## V2CuGa in P21/m
HSE results
E_form: -0.16 eV per atom

## Zr3Mn2Au in P4/mmm, neutral Mn-on-Zr antisite defect (13-fold site), 24-atom supercell
HSE results
mean density of states in a window of roughly ±0.4 eV centred on EF: 0.640 states/eV per atom
near-EF spin polarization: -16.95 %
total magnetic moment per cell: 25.3 Bohr magnetons
maximum spin magnetic moment on a single atom: 4.268 Bohr magnetons

## LiOsCl6 in C2/m
vdW-DF2 results
maximum spin magnetic moment on a single atom: 1.837 Bohr magnetons

## Rb2ZrCl4Br2 in C2/m
HSE results
computed energy band gap: 4.55 eV
expt.: Rb2ZrCl4Br2 (alloy, Fm-3m): optical gap = 3.78 eV (optical band gap)

## PtPd5Ag4 in P4/mmm
r²SCAN results
unit-cell parameter a: 2.792 Å
lattice parameter c: 20.25 Å

## uranium antimonide(0 0 1) surface in Fm-3m, 18.3 Å thin film
PBEsol+SOC results
net magnetic moment μ: 1.13 μ_B/atom

## TiTaMo3 in Fmm2
HSE results
computed energy band gap: 0.00 eV

## FeRh2Co in I-4m2
GGA-PBEsol results
mean density of states in a window of roughly ±0.4 eV centred on EF: 1.395 states/eV per atom
near-EF spin polarization: 4.07 %
maximum spin magnetic moment on a single atom: 2.580 Bohr magnetons

## Cu2CdSnS3Se in Cm, neutral vacant S site (site 1 of 2), 32-atom supercell
HISS results
computed largest energy gap near the Fermi level: 1.620 eV
computed HOMO-LUMO gap: 1.620 eV

## palladium silicide in P31m, Sn at the Si position (site 2 of 2), substitution level 1/9
AM05 results
mean density of states in a window of roughly ±0.4 eV centred on EF: 0.215 states/eV per atom

## V5W4Cr(1 0 1) surface in P4/mmm, 11.8 Å thin film
HSE results
work function Φ: 3.96 eV

## TiHf2TaSe8 in C2/m, Sb at the Se position (next to 1 Hf and 2 Ta), substitution level 1/24
r²SCAN+D3(BJ) results
mean density of states in a window of roughly ±0.4 eV centred on EF: 0.328 states/eV per atom

## Nb2Mo3Si10 in Fmmm, (010) surface, 8.0 Å film
HSE results
computed energy band gap: 0.00 eV

## ScZr5Ru4 in P4/mmm
GGA-PBEsol results
E_form: -0.47 eV per atom

## LaZnGa3(0 0 1) surface in P21/m, 5.7 Å thin film
HSE results
remark: doubtful: it includes the strain energy of another functional's geometry
specific surface energy: 0.68 J m-2

## Ag8Al(1 0 0) surface in I4/mmm, 8.5 Å thin film
AM05 results
work function Φ: 4.02 eV

## Fe7Ir(1 0 0) surface in I4/mmm, 8.0 Å thin film
r²SCAN+rVV10 results
remark: doubtful
near-EF spin polarization: -70.53 %

## SrCuO2, (100)-cut slab, thickness ~9 Å, Zn replacing the outermost Cu atoms
GGA-PBEsol results
mean distance to the closest neighbouring atom: 2.019 Å
geometric thickness (center to center of the outermost atoms): 7.785 Å
nearest-neighbour distance from a substitution site to the rest of the slab: 1.954 Å

## ordered Mg0.2Cd0.8O, (001)-cut slab, thickness ~9 Å, Zn replacing the outermost Cd atoms
HSE12s results
CBM depth below vacuum: 4.36 eV

## Cd4Zn3SeS6 in C2, intermediate pair
r²SCAN results
energy change ΔE on forming the pair from isolated defects: 0.005 eV

## CoTeMoO6 in P21212, freestanding sheet, 1L
r²SCAN+rVV10 results
remark: not the ground state
mean distance to the closest neighbouring atom: 1.846 Å
geometric thickness (center to center of the outermost atoms): 7.483 Å
unit-cell parameter a: 5.013 Å
lattice constant b: 5.232 Å

## Ti2Pd3 in C2/m, Al at the Pd position (next to 7 Pd and 5 Ti), substitution level 1/18
r²SCAN results
substitution energy E_sub: 0.10 eV

## NbRhPt3(0 0 1) surface in Cmcm, 7.7 Å thin film
optB86b-vdW results
work function Φ: 5.18 eV

## ordered Mg1.5Zn0.5SiO4 in P-3m1, In at the Si position, substitution level 1/6
GGA-PBEsol results
total magnetic moment per cell: 0.999 Bohr magnetons
maximum spin magnetic moment on a single atom: 0.104 Bohr magnetons

## TiAgIn(1 0 0) surface in C2/m, 14.3 Å thin film
HSE results
work function Φ: 4.06 eV

## Sr2ScPt4Zn3 in C222, Cu at the Zn position (5-fold site), substitution level 1/9
r²SCAN+D3(BJ) results
remark: doubtful: it includes the strain energy of another functional's geometry
substitution energy E_sub: 0.79 eV

## MnCo2Pb in Fm-3m
r²SCAN-L results
net magnetic moment μ: 1.29 μ_B/atom

## Tl2TcCl6 in Fm-3m, neutral Tl-on-Tc antisite, 36-atom cell, from the pure elements
MS-PBEl results
remark: doubtful: it includes the strain energy of another functional's geometry
formation enthalpy: 0.44 eV

## Sc4Au2HgAl in C2/m
r²SCAN+D3(BJ) results
mean density of states in a window of roughly ±0.4 eV centred on EF: 0.686 states/eV per atom

## triclinic bismuth niobate, Ir at the Nb position (site 1 of 2), substitution level 1/4
B3LYP results
computed largest energy gap near the Fermi level: 1.916 eV
computed HOMO-LUMO gap: 1.916 eV
total magnetic moment per cell: 2 Bohr magnetons
maximum spin magnetic moment on a single atom: 0.836 Bohr magnetons
expt.: BiNbO4 (P-1): optical gap = 3.36 eV (at an unstated temperature, by diffuse reflectance, on a polycrystal)

## WSnS4 in C2/m, sheet, 2 layers
SCAN+rVV10 results
work function Φ: 6.09 eV

## cadmium(II) iodide in P-3m1, freestanding sheet, 2-layer-thick film
mBEEF results
hole effective mass mh* harmonically averaged over directions: 0.673 m0